First-principles data

tetragonal barium tungstate | r²SCAN | Eg (r2SCAN, 300 K): 4.30 eV
cubic scandium nitride | r²SCAN | Eg (r2SCAN, 300 K): 0.35 eV [experimental value: band gap = 0.9 eV]
rhombohedral sodium barium niobium oxide NaBa3NbO6 (space group R-3c) | r²SCAN | Eg (r2SCAN, 300 K): 2.96 eV
B4C (space group Cm) | r²SCAN | Eg (r2SCAN, 300 K): 2.99 eV [experimental value: B4C (rhombohedral, R-3m): band gap = 2.1 eV (298 K, listed as direct)]
triclinic BaSi7P10 (space group P1) | r²SCAN | Eg (r2SCAN, 300 K): 0.87 eV
Cu2ZnSnS4 (space group I-4) | r²SCAN | Eg (r2SCAN, 300 K): 0.38 eV
Cu2Ga2TeS3 (space group C2) | r²SCAN | Eg (r2SCAN, 300 K): 0.88 eV
sinoite (disilicon dinitride oxide) | r²SCAN | Eg (r2SCAN, 300 K): 4.90 eV
α-zinc diphosphide | r²SCAN | Eg (r2SCAN, 300 K): 1.49 eV [experimental value: band gap = 2.14 eV (300 K, indirect absorption edge)]